First-principles data

## tetragonal ZnYPd2 (space group P4/mmm, tetragonal)
DFT-LDA results
average volume per atom: 16.7 Å3/atom

## tetragonal indium(III) arsenate (InAsO4) (space group I41/a, tetragonal)
r2SCAN meta-GGA results
average volume per atom: 10.9 Å3/atom

## tetragonal sodium fluoride (NaF) (space group I4/mmm, tetragonal)
vdW-DF3-opt2 results
average volume per atom: 16.5 Å3/atom
measured: NaF (Fm-3m): volume 12.44 Å³/atom (303 K, diffraction)

## orthorhombic ordered LaSb0.2P0.8 (space group Immm, orthorhombic)
HSE06 hybrid DFT results
average volume per atom: 29.0 Å3/atom

## cubic K2LiYI6 (space group Fm-3m, cubic)
N12 results
average volume per atom: 41.2 Å3/atom

## monoclinic ordered Hf0.5Zr0.5Ta0.5Nb0.5Ge (space group C2/c, monoclinic)
r2SCAN meta-GGA results
average volume per atom: 18.4 Å3/atom

## orthorhombic Ag2SiTe3 (space group Cmc21, orthorhombic)
PET-OMat-S (machine-learned potential) results
average volume per atom: 31.3 Å3/atom

## tetragonal Zr2N (space group P42/mnm, tetragonal)
WC results
average volume per atom: 15.7 Å3/atom

## tetragonal Sr2AgGa (space group P4/mmm, tetragonal)
r2SCAN meta-GGA results
average volume per atom: 29.5 Å3/atom

## Ru4GeSi3 (space group R3)
DFT (PBEsol) results
average volume per atom: 13.2 Å3/atom

## orthorhombic Ba6NaCd2In3 (space group Immm, orthorhombic), +2% isotropic strain within the (010) plane
r²SCAN+SOC results
average volume per atom: 40.1 Å3/atom

## indium orthovanadate-V
DFT (PBEsol) results
average volume per atom: 11.0 Å3/atom
measured: InVO4 (Cmcm): volume 13.53 Å³/atom (diffraction)

## WNi3 (space group Pm-3n)
r²SCAN+rVV10 results
average volume per atom: 11.7 Å3/atom

## famatinite-type Cu3SbSe4
r2SCAN meta-GGA results
average volume per atom: 22.6 Å3/atom
measured: volume 22.59 Å³/atom (diffraction)

## Pd3Ge (space group I4/mcm)
DFT-LDA results
average volume per atom: 14.3 Å3/atom

## BeCu2SiS4 (space group I-42m)
r²SCAN+D4 results
average volume per atom: 16.4 Å3/atom